DFT results

r2SCAN run on monoclinic Cu2InSeS2 (Cc, No. 9) finished: lattice constant a = 6.778 Å, lattice constant b = 11.66 Å, c = 6.743 Å, theoretical density = 5.116 g/cm3, mean nearest-neighbour (NN) spacing = 2.324 Å, ∠(a, c) of the conventional cell = 110.3 degrees
r2SCAN run on orthorhombic Al4PAsSb2 (Amm2, No. 38), at 1 GPa finished: lattice constant a = 4.133 Å, lattice constant b = 8.263 Å, c = 11.71 Å, theoretical density = 3.796 g/cm3, mean nearest-neighbour (NN) spacing = 2.481 Å, average of the 4 shortest interatomic distances from the Al site = 2.535 Å
HSE06 run on monoclinic YAgSSe (P21, No. 4), at 6 GPa finished: lattice constant a = 4.038 Å, lattice constant b = 6.504 Å, c = 6.498 Å, theoretical density = 5.992 g/cm3, mean nearest-neighbour (NN) spacing = 2.622 Å, minimum first-shell coordination distance d_min of Y = 2.677 Å
r2SCAN run on hexagonal ZrO (P-62m) finished: lattice constant a = 5.286 Å, c = 3.194 Å, theoretical density = 6.910 g/cm3, mean nearest-neighbour (NN) spacing = 2.185 Å, minimum first-shell coordination distance d_min of Zr = 2.145 Å, maximum distance from Zr to its first-shell neighbors = 2.264 Å
PBEsol run on tetragonal Mn4FeIr3 (I4/mmm, No. 139) finished: lattice constant a = 4.150 Å, c = 11.91 Å, theoretical density = 13.80 g/cm3, mean nearest-neighbour (NN) spacing = 2.537 Å
rev-vdW-DF2 run on HoSCl (Pmmn), +1.5% uniaxial strain along [001] finished: lattice constant a = 4.005 Å, lattice constant b = 5.324 Å, c = 7.451 Å, theoretical density = 4.859 g/cm3, mean nearest-neighbour (NN) spacing = 2.671 Å, minimum first-shell coordination distance d_min of Ho = 2.654 Å
PBEsol run on VMnIr2 (P4/mmm) (remark: doubtful) finished: lattice constant a = 3.782 Å, c = 3.647 Å, theoretical density = 15.61 g/cm3, mean nearest-neighbour (NN) spacing = 2.627 Å
r2SCAN run on Al5NAs2Sb2 (Cm), at 0.5 GPa finished: lattice constant a = 6.844 Å, lattice constant b = 4.081 Å, c = 16.52 Å, theoretical density = 3.942 g/cm3, mean nearest-neighbour (NN) spacing = 2.310 Å, minimum first-shell coordination distance d_min of Sb = 2.565 Å
HSE06 run on tetragonal CsK2RhO2 (I4/mmm, No. 139), under biaxial strain of +3% in the (001) plane finished: lattice constant a = 5.549 Å, c = 9.738 Å, theoretical density = 3.832 g/cm3, mean nearest-neighbour (NN) spacing = 2.380 Å, minimum first-shell coordination distance d_min of Cs = 2.993 Å, maximum distance from Cs to its first-shell neighbors = 2.993 Å
HSE06 run on monoclinic Ca2BiNbO6 (C2/m, No. 12), -2% [010] uniaxial strain finished: lattice constant a = 9.895 Å, lattice constant b = 5.733 Å, c = 5.794 Å, theoretical density = 5.780 g/cm3, mean nearest-neighbour (NN) spacing = 2.086 Å, minimum first-shell coordination distance d_min of Ca = 2.346 Å
r2SCAN run on triclinic Lu2TaNbO8 (P-1, No. 2) finished: lattice constant a = 5.065 Å, lattice constant b = 5.385 Å, c = 10.51 Å, theoretical density = 8.756 g/cm3, mean nearest-neighbour (NN) spacing = 1.966 Å
r2SCAN+rVV10 run on monoclinic ZrSnPt2Se8 (P2/m, No. 10) finished: lattice constant a = 5.979 Å, lattice constant b = 3.776 Å, c = 12.67 Å, theoretical density = 7.151 g/cm3, mean nearest-neighbour (NN) spacing = 2.563 Å
HSE06 run on tetragonal CsMg4SbBi2 (P4/mmm, No. 123) finished: lattice constant a = 4.782 Å, c = 11.62 Å, theoretical density = 4.811 g/cm3, mean nearest-neighbour (NN) spacing = 3.058 Å
r2SCAN run on hexagonal tantalum nitride (TaN) (P63/mmc, No. 194), at 1.5 GPa finished: lattice constant a = 2.902 Å, c = 5.895 Å, theoretical density = 15.06 g/cm3, mean nearest-neighbour (NN) spacing = 2.232 Å, average of the 6 shortest interatomic distances from the Ta site = 2.232 Å [expt.: TaN (P63/mmc) at ambient pressure: a = 3.048, c = 4.918 Å (diffraction); TaN (hexagonal) at ambient pressure: density = 13.7 g/cm³ (298 K)]
PBEsol run on cubic SmCuO3 (Pm-3m, No. 221) finished: lattice constant a = 3.770 Å, theoretical density = 8.117 g/cm3, mean nearest-neighbour (NN) spacing = 2.041 Å
r2SCAN run on orthorhombic LaYScGaC (Pmmm, No. 47), under biaxial strain of -0.8% in the (001) plane finished: lattice constant a = 4.500 Å, lattice constant b = 4.963 Å, c = 15.19 Å, theoretical density = 5.206 g/cm3, mean nearest-neighbour (NN) spacing = 2.567 Å, minimum first-shell coordination distance d_min of Sc = 2.250 Å